DFT results

- ordered Ga<sub>0.5</sub>Al<sub>0.5</sub>N (P3m1), V<sub>N</sub><sup>0</sup> (next to 1 Al and 3 Ga), 32-atom host supercell, chemical potentials taken from the elemental phases: PET-OMat-S+D3(BJ) (machine-learned potential) defect formation energy 3.40 eV
- rock-salt AgCl, (001) slab, film 11.1 angstroms in thickness: GLLB-SC computed band gap 2.75 eV; vs measured: bulk AgCl (Fm-3m): band gap = 3.0 eV
- ordered W<sub>0.5</sub>Mo<sub>0.5</sub>N (Pnnm): PET-OMAD-S (machine-learned potential) bulk modulus 360 GPa
- ordered Zr<sub>0.5</sub>Ti<sub>0.5</sub>Si (Pmn2<sub>1</sub>), (100) slab, film 9.2 angstroms in thickness: GGA-PBEsol mean distance to the nearest neighbour 2.496 Å, distance between the film's outermost nuclei 7.548 Å, shortest distance between two atoms 2.382 Å
- C (Fd-3m), (110) slab, H-passivated thin film, t = 20.1 Å: GGA-PBEsol distance between the film's outermost nuclei other than H 18.82 Å, shortest distance between two atoms other than H 1.519 Å
- Ir, (001) slab, film 9.6 angstroms in thickness: PBE+rVV10L density of states within about 0.2 eV of the Fermi level 1.011 states/eV per atom
- 3R-MoTe<sub>2</sub>, 2D form, 2-layer: rev-vdW-DF2 mean distance to the nearest neighbour 2.730 Å, height between the outermost atoms 10.69 Å, mean spacing of the layers 7.060 Å
- TiVSi<sub>4</sub> (P2/c), (001) slab, film 8.1 angstroms in thickness: LDA (remark: doubtful: it includes the strain energy of another functional's geometry) surface energy 2.64 J/m2
- YTaO4 (P21), F substituting for O (next to 2 Ta), 12.5% F: RPBE net spin moment of the cell 1 μB, largest spin moment on one atom 0.473 μB
- NbAl<sub>12</sub> (Im-3), Al<sub>i</sub><sup>0</sup>, 26-atom simulation cell: optB88-vdW density of states within about 0.4 eV of the Fermi level 0.371 states/eV per atom
- Be<sub>9</sub>MgGa<sub>2</sub> (P-62m): PET-OMAD-S (machine-learned potential) volume 11.0 Å³/atom
- MgCl<sub>2</sub> (P4<sub>2</sub>/mnm), S<sub>Cl</sub>, -1% biaxial strain in the (001) plane, 1/16 doping: GGA-PBEsol computed widest gap near the Fermi level 3.270 eV, computed gap between filled and empty levels 0.904 eV; vs measured: undoped MgCl2 (R-3m): band gap = 9.2 eV
- Pr<sub>2</sub>O<sub>3</sub> (P-3m1), (0001) slab, film 5.9 angstroms in thickness: r²SCAN ionization energy 3.76 eV
- FeCo<sub>2</sub>Ni (Cmmm), Al<sub>Ni</sub>, 12.5% Al doping: GGA-PBE lattice constant a 5.026 Å, lattice constant b 7.102 Å, lattice constant c 2.500 Å, mean distance from the doped site to its 12 nearest neighbours 2.543 Å, change in volume per atom 0.628 %
- MnP-type ZrTe, (001) slab, film 10.6 angstroms in thickness: WC (remark: doubtful: it includes the strain energy of another functional's geometry) surface energy 1.24 J/m2
- ordered Cd<sub>0.25</sub>Hg<sub>0.75</sub>Se (P-43m): GGA-PBE bulk modulus 43 GPa
- BiSeCl (Pnma), (001) slab, film 7.5 angstroms in thickness: AM05 ionization energy 5.85 eV
- ordered Sn<sub>1.5</sub>Ge<sub>1.5</sub>N<sub>4</sub> (Pm), Sn<sub>Ge</sub><sup>0</sup> (site 3 of 3), 28-atom host supercell, chemical potentials taken from the elemental phases: PBE+D3(BJ) (remark: doubtful: it includes the strain energy of another functional's geometry) defect formation energy 0.64 eV
- Hf<sub>2</sub>GeSiO<sub>8</sub> (Imm2): GGA-PBEsol hole mass (harmonic mean over directions) 1.786 m_e, highest zone-centre vibration of the computed cell 853.2 cm⁻¹
- monoclinic HfO2 (P21/c), (010) surface, 10.3 Å film: SevenNet-0 (machine-learned potential) surface energy 2.30 J/m2
- CdH2O2 (P-3m1), Sb substituting for Cd, 1 in 9: rev-vdW-DF2 substitution energy 1.45 eV
- PtCuAl<sub>3</sub> (P3m1), V<sub>Pt</sub><sup>0</sup>, +2% biaxial strain in the (0001) plane, 45-atom supercell: r²SCAN (remark: doubtful) density of states within about 0.4 eV of the Fermi level 0.207 states/eV per atom
- InAlSe<sub>3</sub> (R3c): PET-OMat-S+D3(BJ) (machine-learned potential) lowest optical phonon at the zone centre (negative if imaginary) 63.54 cm⁻¹
- Ti<sub>2</sub>TaWN<sub>2</sub> (P4mm), (110) slab, film 8.6 angstroms in thickness: GGA-PBE density of states within about 0.2 eV of the Fermi level 0.514 states/eV per atom
- B33 ZrNi, (001) slab, film 8.1 angstroms in thickness: GGA-PBEsol work function 3.36 eV
- PbSrHf<sub>2</sub>O<sub>6</sub> (P4/mmm): r²SCAN (remark: doubtful) mean electron mass 0.81 m_e
- NbSiAs (P4/nmm), (100) slab, film 7.0 angstroms in thickness: r²SCAN density of states within about 0.2 eV of the Fermi level 0.530 states/eV per atom
- Si (Cmcm): LDA volume 19.6 Å³/atom; vs measured: Si (Fd-3m): volume = 20.02 Å³/atom (298 K, diffraction)
- IrTe<sub>2</sub> (P-3m1): GGA-PBE density of states within about 0.4 eV of the Fermi level 0.540 states/eV per atom
- beta-GaSe, 2D form, 2-layer: LDA hole mass (harmonic mean over directions) 2.026 m_e
- tetragonal WSi<sub>2</sub> (I4/mmm), (110) slab, film 6.8 angstroms in thickness: GGA-PBEsol density of states within about 0.2 eV of the Fermi level 0.679 states/eV per atom
- Si<sub>5</sub>C (I-4m2), (100) slab, H-passivated thin film, t = 7.1 Å: PBE+D3 electron affinity 3.81 eV